Computed values

SnGe₃Se₈ (P4̄), indium-on-germanium substitution (site 1 of 2), 1 in 6 / DFT (PBEsol) / a-axis length 5.669 angstrom / lattice constant c 10.20 angstrom / avg. dopant–NN distance (4 neighbors) 2.583 angstrom / relative change in volume per atom -1.583 %
InScAlN₃ (Imm2) / DFT (PBE) / a-axis length 3.125 angstrom / length of lattice vector b 4.516 angstrom / lattice constant c 9.388 angstrom / D_calc 5.734 g cm⁻³ / nearest-neighbor distance averaged over all atoms 2.141 angstrom / average nearest-neighbor distance around In (CN = 6) 2.290 angstrom
alpha-GeTe / DFT (r2SCAN) / a-axis length 4.186 angstrom / lattice constant c 11.08 angstrom; vs experiment: a = 4.156, c = 10.663 Å (rhombohedral, hexagonal axes)
Ga5AlP5As (Pm), Zn substituting for Ga (site 1 of 5), 1 in 10 / DFT (LDA) / a-axis length 6.632 angstrom / length of lattice vector b 3.835 angstrom / lattice constant c 9.454 angstrom / avg. dopant–NN distance (4 neighbors) 2.331 angstrom / relative change in volume per atom -0.398 %
rhombohedral LaAlO₃ (R3̄c), cadmium-on-aluminum substitution, 1 in 8 / DFT (PBEsol) / a-axis length 5.443 angstrom / lattice constant c 13.18 angstrom / avg. dopant–NN distance (6 neighbors) 2.135 angstrom / relative change in volume per atom 4.456 %
Mg₂Zn₂S₃Se (P3m1), chlorine-on-selenium substitution, under +1.6% of biaxial strain in the (0001) plane (on the ordered crystal's own axes), 1 in 4 / DFT (PBEsol) / a-axis length 4.007 angstrom / lattice constant c 12.78 angstrom / avg. dopant–NN distance (4 neighbors) 2.583 angstrom / relative change in volume per atom 0.613 %
AuAlC₂N₄ (C2/m) / DFT (PBE) / a-axis length 9.773 angstrom / length of lattice vector b 3.162 angstrom / lattice constant c 6.399 angstrom / interaxial angle β in the conventional cell 93.78 °
2H-WSe₂, bromine-on-selenium substitution, under +1% of biaxial strain in the (0001) plane, 25% Br / PBE+D3(BJ) / a-axis length 3.310 angstrom / lattice constant c 13.11 angstrom / avg. dopant–NN distance (3 neighbors) 2.712 angstrom / relative change in volume per atom 3.046 %
SrPd₂P₂ (I4/mmm) / DFT (r2SCAN) / a-axis length 4.249 angstrom / lattice constant c 9.778 angstrom / D_calc 6.818 g cm⁻³ / nearest-neighbor distance averaged over all atoms 2.532 angstrom / minimum nearest-neighbour distance 2.220 angstrom; vs experiment: a = 4.241, c = 9.719 Å
InGaPAs (Cm), Si substituting for P (next to 2 Ga and 2 In), 16.7% Si / DFT (PBE) / a-axis length 13.70 angstrom / length of lattice vector b 4.116 angstrom / lattice constant c 11.81 angstrom / avg. dopant–NN distance (4 neighbors) 2.512 angstrom / relative change in volume per atom 0.410 %
HfSSe (P2/m), niobium-on-hafnium substitution (next to 4 S and 2 Se), under -3% of biaxial strain in the (100) plane ({0001} on the underlying hexagonal axes), 1 in 8 / PBE+D3(BJ) / a-axis length 5.995 angstrom / length of lattice vector b 3.548 angstrom / lattice constant c 6.130 angstrom / avg. dopant–NN distance (6 neighbors) 2.516 angstrom / relative change in volume per atom -0.411 %
SnPtS₂Se₂ (C2/m) / PBE+D3(BJ) / a-axis length 12.23 angstrom / length of lattice vector b 3.733 angstrom / lattice constant c 6.417 angstrom / D_calc 6.983 g cm⁻³ / nearest-neighbor distance averaged over all atoms 2.470 angstrom / interaxial angle β in the conventional cell 119.6 °